SevenNet-l3i5 (machine-learned potential) run on Zr3RhNi2 (space group P4/mmm) finished: volume per atom = 17.2 Å³ per atom
r2SCAN+D3(BJ) run on rhombohedral MgRh5 (space group R32) finished: volume per atom = 13.8 Å³ per atom
r2SCAN+rVV10 run on hexagonal WTaTiC3 (space group P-6) finished: volume per atom = 10.9 Å³ per atom
PET-OMat-S (machine-learned potential) run on orthorhombic zinc indate (ZnIn2O4) (space group Imma) finished: volume per atom = 13.2 Å³ per atom
DFT-PBEsol run on rhombohedral KNbO3 (space group R3m), +4.5% uniaxial strain along [11-20] finished: volume per atom = 13.2 Å³ per atom; vs measured: unstrained KNbO3 (P4mm): volume = 12.98 Å³/atom (diffraction)
DFT (LDA) run on orthorhombic CsAu2F3 (space group Immm) finished: volume per atom = 18.5 Å³ per atom
DFT-PBEsol run on tetragonal InGaAl2Sb4 (space group P-4m2) finished: volume per atom = 30.4 Å³ per atom
DFT (LDA) run on rhombohedral strontium carbonate (SrCO3) (space group R32) finished: volume per atom = 13.7 Å³ per atom; vs measured: SrCO3 (Pnma): volume = 12.84 Å³/atom (diffraction)